DFT results

Crystal, Symmetry, Functional, Cell volume per atom [Å³ per atom], experimental value
AuAlS2, P2/c, DFT-r2SCAN, 18.8, -
K3Ba2PuO6, C2/m, DFT-r2SCAN, 19.1, -
C10H8ClMnN3O2, P-1, r²SCAN+rVV10, 10.5, -
HfFeCoB2, I-4m2, DFT-r2SCAN, 10.3, -
La2Pd5Zn2, P4/mmm, DFT-r2SCAN, 18.9, -
La2Ir5Ga4, Fmmm, DFT-r2SCAN, 18.8, -
La8CoZn2, C2/m, DFT-r2SCAN, 30.2, -
PdAuZn5, P4/mmm, DFT-r2SCAN, 15.8, -
Na9Sn4, P6_3/mmc, DFT-r2SCAN, 27.9, Na9Sn4 (Cmcm): volume = 28.99 Å³/atom (diffraction)
Mg8In3, C2/m, DFT-r2SCAN, 22.4, -
AuSn3Sb2, Immm, r²SCAN+rVV10, 25.7, -
Pt3Ge, Cmcm, DFT-r2SCAN, 15.8, -
LaMg2Pd9, P4/mmm, DFT-r2SCAN, 16.4, -
Ag6AtCl5, C2/m, DFT-r2SCAN, 23.0, -
Sr4Nb5O15, C2/m, DFT-r2SCAN, 13.4, -
PdGaO2, P6_3/mmc, DFT-r2SCAN, 11.3, -